Experimentally, unstrained BaTiS3 (hexagonal room-temperature phase, P63cm) has a band gap of 0.3 eV (300 K, scanning tunnelling spectroscopy). BaTiS3 [C2/m] (constrained to the BaHfS3 lattice) was studied in r2SCAN, where its calculated minimum direct band gap equals 0.313 eV.
Within rev-vdW-DF2, GeSi5C6 [P3m1] is found to have a calculated minimum direct band gap of 3.111 eV.
As measured, ZnO (F-43m) has a band gap of 3.27 eV (zinc blende). Within LDA, ZnO [F-43m] is found to have a calculated minimum direct band gap of 0.704 eV.
Experiment gives unstrained KTaO3 (Pm-3m) a smallest direct gap of 4.35 eV (single crystal, spectroscopic ellipsometry). cubic perovskite KTaO3 (ε_biax = +1.5% in the (110) plane, all other strains zero) was studied in HSE06, where its calculated minimum direct band gap equals 4.016 eV.
Within r2SCAN, CaGaAlSe2S2 [P21] (+1.6% (010) biaxial strain) is found to have a calculated minimum direct band gap of 1.806 eV.
Within TM, ScGaN2 [R3m] (constrained to the ScAlN2 lattice) is found to have a calculated minimum direct band gap of 2.358 eV.
Within LDA (VWN), Bi2S2Se [R-3m] (under uniaxial strain of +1.6% in the [1-100] direction) is found to have a calculated minimum direct band gap of 0.610 eV.
Experimentally, unstrained MgSe (zincblende, F-43m) has a band gap of 4.0 eV. Within WC, zinc-blende MgSe [F-43m] (+1.2% biaxial strain in the (001) plane) is found to have a calculated minimum direct band gap of 2.542 eV.
Li2LaScTe4 [P2/m] (constrained to the Li2LaYTe4 lattice) was studied in HISS, where its calculated minimum direct band gap equals 1.903 eV.
B5N3PAs [Imm2] (+1.5% [001]/[100] shear strain) was studied in r2SCAN0, where its calculated minimum direct band gap equals 2.117 eV, its strain energy equals 1.543 meV atom⁻¹ and its shearing stress (τ) equals 4.025 GPa.
Within r2SCAN, TlMgGaCl6 [P312] is found to have a calculated minimum direct band gap of 3.774 eV.
Experiment gives InCuS2 (I-42d) a band gap of 1.5 eV (optical absorption and thermoreflectance). Within DD-RSH-CAM, InCuS2 [P3m1] is found to have a calculated minimum direct band gap of 2.052 eV.
Sr2CdI6 [C2/m] (constrained to the Sr2MgI6 lattice) was studied in HSE06, where its calculated minimum direct band gap equals 3.323 eV.
Mg2HgZn2S5 [R3m] was studied in rMGGAC, where its calculated minimum direct band gap equals 2.120 eV.
Within PBEsol, KTlGeCl6 [F-43m] (constrained to the CsKGeCl6 lattice) is found to have a calculated minimum direct band gap of 1.963 eV.
Within M06-SX, RbKZn2As2 [P-3m1] is found to have a calculated minimum direct band gap of 1.004 eV.